First-principles data

Task: estimate the PBE result for the tin germanide SnGe (P63mc).
Answer: lowest zone-center optical phonon frequency (negative if imaginary) 37.79 cm-1

Task: estimate the GFN1-xTB (tight binding) result for In4SbAs3 (P-43m) (+3% biaxial (001) strain at constant perpendicular cell length).
Answer: lowest zone-center optical phonon frequency (negative if imaginary) 22.85 cm-1

Task: estimate the GFN1-xTB (tight binding) result for B4P2AsSb (Pmm2) (uniaxial [001] strain of -1%).
Answer: lowest zone-center optical phonon frequency (negative if imaginary) 115.9 cm-1

Task: estimate the SevenNet-l3i5 (machine-learned potential) result for SrCd2As2 (P-3m1) (on the lattice of SrCd2P2).
Answer: lowest zone-center optical phonon frequency (negative if imaginary) 65.46 cm-1

Task: estimate the PBEsol result for the cadmium zinc telluride CdZnTe2 (P3m1) (uniaxial [11-20] strain of -0.75%).
Answer: lowest zone-center optical phonon frequency (negative if imaginary) 32.24 cm-1

Task: estimate the PBEsol result for SnSi5 (P3m1).
Answer: lowest zone-center optical phonon frequency (negative if imaginary) 65.96 cm-1

Q: What does MACE-MPA-0 (machine-learned potential) give for TiPt2NiSi4 (Pm)?
A: The lowest zone-center optical phonon frequency (negative if imaginary) is 65.82 cm-1.

Q: What does rVV10 give for trigonal selenium (+3% (0001) biaxial strain)?
A: The lowest zone-center optical phonon frequency (negative if imaginary) is 105.7 cm-1.

Task: estimate the PBEsol result for Co2NiSi6 (P-3m1) (-1.2% biaxial strain in the (0001) plane).
Answer: lowest zone-center optical phonon frequency (negative if imaginary) 107.9 cm-1

Q: What does PET-OMat-S (machine-learned potential) give for CuAu-ordered InGaSb2 (+2% strain along [110], no Poisson relaxation)?
A: The lowest zone-center optical phonon frequency (negative if imaginary) is 41.52 cm-1.

Q: What does PBEsol give for wurtzite boron nitride (+0.75% (0001) biaxial strain)?
A: The lowest zone-center optical phonon frequency (negative if imaginary) is 468.3 cm-1 and the relative permittivity ε_r (electronic contribution, averaged over directions) is 4.587.
Experiment gives unstrained BN (F-43m) an electronic permittivity of 4.46.

Q: What does PBEsol give for TaRuZn2 (Fm-3m)?
A: The lowest zone-center optical phonon frequency (negative if imaginary) is 114.1 cm-1.

Task: estimate the MACE-MPA-0 (machine-learned potential) result for the tin germanide SnGe3 (P63mc) (-0.5% (0001) biaxial strain).
Answer: lowest zone-center optical phonon frequency (negative if imaginary) 42.71 cm-1

Q: What does LDA give for zirconium ditelluride (P-3m1) (+3% (0001) biaxial strain)?
A: The lowest zone-center optical phonon frequency (negative if imaginary) is 103.6 cm-1.

Task: estimate the PBEsol result for the copper zinc oxide Cu2ZnO4 (I41/amd).
Answer: lowest zone-center optical phonon frequency (negative if imaginary) 85.94 cm-1

Q: What does PET-OMAD-S+D3(BJ) (machine-learned potential) give for MgCd5S6 (P3m1)?
A: The lowest zone-center optical phonon frequency (negative if imaginary) is 24.29 cm-1.

Task: estimate the MACE-MPA-0 (machine-learned potential) result for intermetallic TaNbRu2Co2 (Imm2).
Answer: lowest zone-center optical phonon frequency (negative if imaginary) -42.40 cm-1

Task: estimate the PBEsol result for nickeline (nickel arsenide).
Answer: lowest zone-center optical phonon frequency (negative if imaginary) 113.8 cm-1

Q: What does r²SCAN give for hcp Al (P63/mmc) (+0.5% biaxial strain in the (0001) plane)?
A: The lowest zone-center optical phonon frequency (negative if imaginary) is 160.8 cm-1.

Q: What does PET-OMAD-S+D3(BJ) (machine-learned potential) give for Ga2TeSe (R3m)?
A: The lowest zone-center optical phonon frequency (negative if imaginary) is 24.93 cm-1.

Task: estimate the r²SCAN+D3(BJ) result for WMoS2Se2 (Cm) (under +3.6% shear between [010] and [001]).
Answer: lowest zone-center optical phonon frequency (negative if imaginary) 119.5 cm-1, relative permittivity ε_r (electronic contribution, averaged over directions) 12.10 and n_avg (long-wavelength limit, mean over directions) 3.478

Task: estimate the PBE result for Al2CS (R3m) (-3.6% biaxial strain in the (0001) plane, other dimensions held).
Answer: lowest zone-center optical phonon frequency (negative if imaginary) 138.4 cm-1 and relative permittivity ε_r (electronic contribution, averaged over directions) 7.092

Q: What does PBE give for intermetallic AuLi (P63/mmc)?
A: The lowest zone-center optical phonon frequency (negative if imaginary) is 76.47 cm-1.

Task: estimate the PBE result for a 2D slab of vanadium disulfide.
Answer: lowest zone-center optical phonon frequency (negative if imaginary) 198.1 cm-1

Q: What does PET-OMat-S (machine-learned potential) give for intermetallic AgAuSn2 (P-3m1)?
A: The lowest zone-center optical phonon frequency (negative if imaginary) is 53.12 cm-1.

Task: estimate the PBEsol result for Ga3P2As (P3m1).
Answer: lowest zone-center optical phonon frequency (negative if imaginary) 61.19 cm-1

Task: estimate the SevenNet-l3i5 (machine-learned potential) result for intermetallic LaAuAl (P63/mmc).
Answer: lowest zone-center optical phonon frequency (negative if imaginary) 43.43 cm-1

Task: estimate the SevenNet-l3i5+D3(BJ) (machine-learned potential) result for the hafnium zirconium oxide HfZr3O8 (I-42m) (P = 12 GPa).
Answer: lowest zone-center optical phonon frequency (negative if imaginary) 115.6 cm-1

Q: What does SevenNet-l3i5 (machine-learned potential) give for the platinum palladium silicide PtPdSi (F-43m)?
A: The lowest zone-center optical phonon frequency (negative if imaginary) is 151.7 cm-1.

Task: estimate the MACE-MPA-0 (machine-learned potential) result for Lu4HfO4Se4 (C2/m).
Answer: lowest zone-center optical phonon frequency (negative if imaginary) 57.96 cm-1

Q: What does r²SCAN give for lutetium monosilicide (Cmcm)?
A: The lowest zone-center optical phonon frequency (negative if imaginary) is 111.8 cm-1.

Task: estimate the vdW-DF result for AgLuS2 (R-3m).
Answer: lowest zone-center optical phonon frequency (negative if imaginary) 32.62 cm-1